Calculated properties

| formula | symmetry | system | method | average volume per atom [Å3/atom] | lab value |
|---|---|---|---|---|---|
| Mg2SnF6 | P-31m | - | HSE06 hybrid DFT | 13.8 | - |
| Ag$_{2}$ZnGeTe$_{3}$S | Cm | - | HSE06+D3 | 26.8 | - |
| Na$_{4}$FeO$_{4}$ (sodium ferrate(IV)) | P$\bar{1}$ | - | r2SCAN+rVV10 | 12.9 | volume = 13.48 Å³/atom (diffraction) |
| Mg5Au3 | I4/mcm | - | r2SCAN meta-GGA | 18.7 | - |
| TaTeS | P3m1 | - | r2SCAN+rVV10 | 23.1 | - |
| Ti$_{48}$PS$_{24}$ | P2/m | no spin | r2SCAN meta-GGA | 14.6 | - |
| PrRuSnH2 | P63/mmc | - | r2SCAN meta-GGA | 15.5 | - |
| CrPt2 | I4/mmm | - | r2SCAN meta-GGA | 14.6 | - |
| Ti$_{2}$Sn | P$\bar{6}$2m | - | r2SCANh | 19.0 | Ti2Sn (P63/mmc): volume = 17.81 Å³/atom (diffraction) |
| MnInO$_{3}$ (indium manganite) | P6$_{3}$/mmc | - | r2SCAN meta-GGA | 11.5 | - |
| MnHAsO$_{4}$·H$_{2}$O | P2$_{1}$ | - | r2SCAN+U+rVV10 | 10.5 | - |
| Tb$_{2}$SeF$_{4}$ | R$\bar{3}$m | - | r2SCAN meta-GGA | 14.4 | - |
| YRu$_{4}$Sn$_{6}$ | I$\bar{4}$2m | - | r2SCAN meta-GGA | 21.0 | - |
| ullmannite-type PdSbTe | - | - | r2SCAN meta-GGA | 24.1 | volume = 23.27 Å³/atom (diffraction) |
| 2Ha-tantalum diselenide | - | - | optB86b-vdW | 22.2 | volume = 21.58 Å³/atom (diffraction) |
| Ba2P2S6 | P21/c | - | r2SCAN+rVV10 | 25.5 | volume = 25.44 Å³/atom (diffraction) |